Computed values

| formula | symmetry | case | experiment | method | result |
|---|---|---|---|---|---|
| TiLaO2S | P4/mmm | - | - | PBE | lattice constant a 4.000 angstrom; c-axis lattice parameter 4.796 angstrom; calculated density 5.427 g/cm³; mean distance to the closest neighbouring atom 2.245 angstrom; smallest first-neighbour distance of titanium 2.000 angstrom; maximum first-shell Ti–neighbour separation r_max 2.000 angstrom |
| TaMoS4 | Pm | +2.4% biaxial strain in the (001) plane | - | PBE+D3(BJ) | lattice constant a 5.749 angstrom; lattice parameter b 3.312 angstrom; c-axis lattice parameter 6.125 angstrom; calculated density 6.075 g/cm³; mean distance to the closest neighbouring atom 2.437 angstrom; smallest first-neighbour distance of molybdenum 2.432 angstrom |
| defect chalcopyrite Ga2HgSe4 | I-4 | - | a = 5.715, c = 10.78 Å (defect chalcopyrite, 298 K), density = 6.1 g/cm³ (tetragonal) | r2SCAN | lattice constant a 5.811 angstrom; c-axis lattice parameter 10.85 angstrom; calculated density 5.947 g/cm³; mean distance to the closest neighbouring atom 2.460 angstrom; smallest first-neighbour distance of gallium 2.423 angstrom; maximum first-shell Ga–neighbour separation r_max 2.427 angstrom |
| CdZnTe2 | P-4m2 | (001)-plane biaxial strain: +1.2% | - | LDA | lattice constant a 4.408 angstrom; c-axis lattice parameter 6.128 angstrom; calculated density 6.038 g/cm³; mean distance to the closest neighbouring atom 2.651 angstrom; smallest first-neighbour distance of tellurium 2.617 angstrom; maximum first-shell Te–neighbour separation r_max 2.756 angstrom |
| NiFe4 | Fmmm | (001)-plane biaxial strain: -1% | - | PBEsol | lattice constant a 2.802 angstrom; lattice parameter b 3.870 angstrom; c-axis lattice parameter 19.73 angstrom; calculated density 8.758 g/cm³; mean distance to the closest neighbouring atom 2.389 angstrom; smallest first-neighbour distance of iron 2.389 angstrom |
| CoVAs | Pnma | - | - | PBE | lattice constant a 6.023 angstrom; lattice parameter b 3.727 angstrom; c-axis lattice parameter 6.912 angstrom |
| CoTiGe2Si2 | R3m | - | - | PBE | lattice constant a 3.713 angstrom; c-axis lattice parameter 23.60 angstrom; calculated density 5.448 g/cm³; mean distance to the closest neighbouring atom 2.399 angstrom |
| ZrHfSr2N4 | C2/m | under uniaxial strain of +1.5% in the [100] direction | - | PBEsol | lattice constant a 12.07 angstrom; lattice parameter b 3.324 angstrom; c-axis lattice parameter 5.765 angstrom; calculated density 7.293 g/cm³; mean distance to the closest neighbouring atom 2.338 angstrom; smallest first-neighbour distance of hafnium 2.243 angstrom |
| Co3Ta | R-3m | under uniaxial strain of +4.5% in the [0001] direction | unstrained Co3Ta (α, Cu3Au type, Pm-3m): density = 12.25 g/cm³ (X-ray density, metastable phase, X-ray diffraction); unstrained Co3Ta (R-3m): a = 5.186, c = 18.87 Å (diffraction) | PBE | lattice constant a 5.106 angstrom; c-axis lattice parameter 19.58 angstrom; calculated density 12.09 g/cm³; mean distance to the closest neighbouring atom 2.491 angstrom; smallest first-neighbour distance of cobalt 2.428 angstrom; maximum first-shell Co–neighbour separation r_max 2.687 angstrom |
| ferroelectric orthorhombic HfO2 | - | under uniaxial strain of +1% in the [100] direction | unstrained HfO2 (phase not stated): density = 10.2 g/cm³ | PBEsol | lattice constant a 5.257 angstrom; lattice parameter b 4.982 angstrom; c-axis lattice parameter 5.011 angstrom; calculated density 10.65 g/cm³; mean distance to the closest neighbouring atom 2.053 angstrom; smallest first-neighbour distance of hafnium 2.025 angstrom |
| FeCo2NiB4 | Pm | at 16 GPa | - | PBE | lattice constant a 3.879 angstrom; lattice parameter b 3.008 angstrom; c-axis lattice parameter 5.107 angstrom; calculated density 7.682 g/cm³; mean distance to the closest neighbouring atom 1.935 angstrom; smallest first-neighbour distance of iron 2.058 angstrom |
| 33R-SiC | R3m | - | a = 3.08, c = 83.1 Å (33R); SiC (moissanite (hexagonal), P63mc): density = 3.2 g/cm³ | PBEsol | lattice constant a 3.079 angstrom; c-axis lattice parameter 83.09 angstrom; calculated density 3.221 g/cm³; mean distance to the closest neighbouring atom 1.885 angstrom; smallest first-neighbour distance of carbon 1.884 angstrom; maximum first-shell C–neighbour separation r_max 1.894 angstrom |
| Ti3C2Ge | P6_3/mmc | - | a = 3.07, c = 17.76 Å, density = 5.6 g/cm³ (312 MAX phase) | PBEsol | lattice constant a 3.067 angstrom; c-axis lattice parameter 17.71 angstrom; calculated density 5.529 g/cm³; mean distance to the closest neighbouring atom 2.202 angstrom; smallest first-neighbour distance of germanium 2.729 angstrom; maximum first-shell Ge–neighbour separation r_max 3.067 angstrom |
| Ta2Fe2Zn2O9 | C2 | - | - | PBE+U | lattice constant a 9.117 angstrom; lattice parameter b 5.271 angstrom; c-axis lattice parameter 14.48 angstrom; ∠(a, c) of the conventional cell 90.80 ° |
| Sn2S3Se | - | two-dimensional (2D) nanosheet, +3% uniaxial strain along the shortest lattice vector | - | r2SCAN | lattice constant a 3.825 angstrom; lattice parameter b 12.75 angstrom; mean distance to the closest neighbouring atom 2.574 angstrom; vertical distance between the top and bottom atoms 3.226 angstrom; smallest first-neighbour distance of selenium 2.686 angstrom; maximum first-shell Se–neighbour separation r_max 2.713 angstrom |
| Nb5MoN6 | Amm2 | -1% uniaxial strain along [010] | - | PBE | lattice constant a 5.575 angstrom; lattice parameter b 2.939 angstrom; c-axis lattice parameter 15.46 angstrom; calculated density 8.450 g/cm³; mean distance to the closest neighbouring atom 2.193 angstrom; smallest first-neighbour distance of niobium 2.197 angstrom |
| HfTi2CrN4 | P2/m | (001)-plane biaxial strain: +1.6% | - | LDA | lattice constant a 5.192 angstrom; lattice parameter b 3.065 angstrom; c-axis lattice parameter 5.134 angstrom; calculated density 8.281 g/cm³; mean distance to the closest neighbouring atom 2.101 angstrom; smallest first-neighbour distance of chromium 2.112 angstrom |
| GaIn2As3 | P6_3mc | (0001)-plane biaxial strain: -1% | - | PBE | lattice constant a 4.221 angstrom; c-axis lattice parameter 21.21 angstrom; calculated density 5.319 g/cm³; mean distance to the closest neighbouring atom 2.575 angstrom; smallest first-neighbour distance of arsenic 2.500 angstrom; maximum first-shell As–neighbour separation r_max 2.684 angstrom |
| 18R-ZnS | - | - | a = 3.82, c = 46.8 Å (15R, hexagonal axes); ZnS (wurtzite, P63mc): density = 4.09 g/cm³ (natural mineral) | PBEsol | lattice constant a 3.785 angstrom; c-axis lattice parameter 55.72 angstrom; calculated density 4.214 g/cm³; mean distance to the closest neighbouring atom 2.318 angstrom; minimum nearest-neighbour distance for Zn 2.317 angstrom |
| PbSnO2 | Cmc2_1 | - | - | rev-vdW-DF2 | lattice constant a 4.794 angstrom; lattice parameter b 5.141 angstrom; c-axis lattice parameter 11.84 angstrom; calculated density 8.150 g/cm³; mean distance to the closest neighbouring atom 2.174 angstrom; smallest first-neighbour distance of lead 2.301 angstrom |
| Zr3HfO8 | C2/m | under uniaxial strain of -4.5% in the [010] direction | - | PBEsol | lattice constant a 9.834 angstrom; lattice parameter b 6.173 angstrom; c-axis lattice parameter 4.917 angstrom; calculated density 6.455 g/cm³; mean distance to the closest neighbouring atom 2.061 angstrom; smallest first-neighbour distance of oxygen 2.051 angstrom |
| Sr2AlNbO6 | P4/mmm | - | - | r2SCAN | lattice constant a 3.931 angstrom; c-axis lattice parameter 7.791 angstrom; calculated density 5.395 g/cm³; mean distance to the closest neighbouring atom 2.083 angstrom; smallest first-neighbour distance of oxygen 1.941 angstrom; maximum first-shell O–neighbour separation r_max 1.965 angstrom |
| TaYO4 | P-4m2 | at 2 GPa | TaYO4 (phase not stated) at ambient pressure: density = 7.5 g/cm³ (Nb-activated phosphor) | PBEsol | lattice constant a 3.538 angstrom; c-axis lattice parameter 5.311 angstrom; calculated density 8.338 g/cm³; mean distance to the closest neighbouring atom 2.089 angstrom; smallest first-neighbour distance of oxygen 2.014 angstrom; maximum first-shell O–neighbour separation r_max 2.541 angstrom |
| CrTa2N3 | P-62m | at 6 GPa | - | PBEsol | lattice constant a 5.026 angstrom; c-axis lattice parameter 2.861 angstrom; calculated density 12.10 g/cm³; mean distance to the closest neighbouring atom 1.968 angstrom; smallest first-neighbour distance of chromium 1.887 angstrom; maximum first-shell Cr–neighbour separation r_max 1.887 angstrom |
| Ni9BaSi4 | I4/mcm | - | - | PBE | lattice constant a 7.910 angstrom; c-axis lattice parameter 11.55 angstrom |
| Zn2NCl | P3m1 | (0001)-plane biaxial strain: +3% | - | PBE+D3(BJ) | lattice constant a 3.547 angstrom; c-axis lattice parameter 6.367 angstrom; calculated density 4.314 g/cm³; mean distance to the closest neighbouring atom 2.075 angstrom; smallest first-neighbour distance of chlorine 2.467 angstrom; maximum first-shell Cl–neighbour separation r_max 2.467 angstrom |
| GaAl3Se4 | I422 | at 3 GPa | - | PBEsol | lattice constant a 7.398 angstrom; c-axis lattice parameter 6.016 angstrom; calculated density 4.706 g/cm³; mean distance to the closest neighbouring atom 2.549 angstrom; average Se-site bond length (2 nearest neighbors) 2.396 angstrom |
| Ni4GeSi3 | R3 | - | - | LDA | lattice constant a 6.319 angstrom; c-axis lattice parameter 7.838 angstrom; calculated density 7.198 g/cm³; mean distance to the closest neighbouring atom 2.345 angstrom; smallest first-neighbour distance of silicon 2.328 angstrom; maximum first-shell Si–neighbour separation r_max 2.803 angstrom |
| TaSr2ScO6 | Pmm2 | under uniaxial strain of +1% in the [100] direction | - | PBE | lattice constant a 4.108 angstrom; lattice parameter b 8.210 angstrom; c-axis lattice parameter 4.066 angstrom; calculated density 6.021 g/cm³; mean distance to the closest neighbouring atom 2.141 angstrom; smallest first-neighbour distance of tantalum 1.955 angstrom |
| TiMnPSb | P3m1 | at 2 GPa | - | PBEsol | lattice constant a 3.446 angstrom; c-axis lattice parameter 6.345 angstrom; calculated density 6.503 g/cm³; mean distance to the closest neighbouring atom 2.438 angstrom |
| GaIn2PSb2 | Imm2 | - | - | PBE | lattice constant a 4.410 angstrom; lattice parameter b 13.34 angstrom; c-axis lattice parameter 6.250 angstrom; calculated density 5.181 g/cm³; mean distance to the closest neighbouring atom 2.600 angstrom; smallest first-neighbour distance of indium 2.585 angstrom |
| Bi2VSr | I4/mmm | (001)-plane biaxial strain: -1.5% | - | PBEsol | lattice constant a 4.478 angstrom; c-axis lattice parameter 22.80 angstrom; calculated density 8.087 g/cm³; mean distance to the closest neighbouring atom 3.055 angstrom; smallest first-neighbour distance of bismuth 2.805 angstrom; maximum first-shell Bi–neighbour separation r_max 3.477 angstrom |